- CdMgO4Zn2 (No. 121): PBEsol ΔH_f -1.64 eV/atom
- Co20FeMnPd2 (No. 38): HSE06 net magnetic moment μ 1.89 μB/atom
- Br2Cl2MgNa2 (No. 139): r²SCAN ΔH_f -1.91 eV/atom
- HfPt3Si4 (No. 6): PET-OMat-S (machine-learned potential) lowest optical phonon frequency at Γ (imaginary shown as negative) 65.58 cm-1
- C2F6Hg2O6S2 (No. 2), pressure: 3 GPa: r2SCAN+D3(BJ) average volume per atom 12.7 Å^3/atom; vs lab value: C2F6Hg2O6S2 (P-1) at ambient pressure: volume 15.53 Å³/atom (diffraction)
- C32H22Br2O2 (No. 2): rVV10 calculated E_g (direct) 2.415 eV
- GaAlSTeSe (P1), -1.5% biaxial strain in the (100) plane: r²SCAN d_max from Ga to its first coordination shell 2.656 Å, strain along the (100) plane normal 0.550 %
- BC2Sc2 (No. 139), -0.75% isotropic strain within the (001) plane: PBEsol strain along the (001) plane normal 0.133 %
- Na2O3U (No. 12): PBEsol highest spin magnetic moment among all atomic sites 1.561 μ_B
- Mo2S3Se3Sn (No. 156): rev-vdW-DF2 ΔH_f -0.53 eV/atom
- As3SbSe6 (No. 11), ε_[100] = -1.6%, uniaxial: PET-OMAD-S+D3(BJ) (machine-learned potential) strain energy E_s 0.928 meV atom⁻¹, σ_uniaxial (tensile > 0) -0.818 GPa
- C8H8Br4 (No. 14), pressure: 2 GPa: r2SCAN+SOC (remark: doubtful) electron effective mass m* 2.10 m0
- CuO6Sr2W (No. 87), +0.75% isotropic strain within the (100) plane: r²SCAN DOS within ~0.2 eV of E_F 0.291 states/eV per atom, strain energy E_s 0.893 meV atom⁻¹, mean biaxial stress (tension positive) 1.777 GPa
- STe5Zn6 (No. 156): PET-OMat-S (machine-learned potential) ΔH_f -0.49 eV/atom
- AuCo2Hf2 (No. 127): HSE06 ΔH_f -0.21 eV/atom
- AgAlNiTi (No. 216): HSE06 DOS within ~0.2 eV of E_F 0.371 states/eV per atom, mean carrier speed at the Fermi energy 3.375 10⁵ m/s
- Ag3Co3W2 (No. 38): PET-OMat-S (machine-learned potential) bulk elastic modulus 144 GPa
- As3Li4PSr4 (No. 6), pressure: 2 GPa: PBEsol average volume per atom 21.2 Å^3/atom
- PtGe (P63/mmc), on the lattice of NiGe: PBEsol (remark: doubtful) mean carrier speed at the Fermi energy 11.19 10⁵ m/s
- O2Y3 (No. 166): MACE-MPA-0 (machine-learned potential) ΔH_f -2.34 eV/atom
- ilmenite-type NiO3Ti: HSE06 (remark: not the ground state) highest spin magnetic moment among all atomic sites 1.733 μ_B; vs lab value: ordered moment 2.25 μB (powder, for Ni, neutron diffraction)
- In2Rh (No. 225): r²SCAN bulk elastic modulus 107 GPa
- LiMnRu2 (No. 166): PET-OMat-S (machine-learned potential) average volume per atom 12.2 Å^3/atom
- zinc-blende CdS, ε_[110] = +2%, uniaxial: mTASK electron effective mass m* 0.22 m0; vs lab value: unstrained CdS (phase not stated): electron mass 0.2 m_e (isotropic)
- AlGaMg6Pd2 (No. 25): LDA DOS within ~0.2 eV of E_F 0.364 states/eV per atom
- Ti3W5 (No. 229): MACE-MPA-0 (machine-learned potential) (remark: without LO-TO splitting) maximum zone-center phonon frequency (no LO-TO splitting) 254 cm-1
- AgBaNaSe2 (No. 67): r2SCAN+D3(BJ) (remark: doubtful) hole eff. mass (directional harmonic avg.) 0.711 m0
- spinel GeNi2O4, pressure: 7.5 GPa: PBEsol average volume per atom 9.5 Å^3/atom
- Cd3STe2 (No. 156): GAM ΔH_f -0.40 eV/atom
- MgCd3S3Se (Fmmm): r²SCAN electron effective mass m* 0.22 m0
- monoclinic CdO3Si: AM05 calculated E_g (direct) 2.800 eV; vs lab value: band gap 5.1 eV (powder, 10 K, synchrotron UV-VUV luminescence excitation edge)
- NbS4Ta (No. 8): MS-PBEl DOS within ~0.4 eV of E_F 0.613 states/eV per atom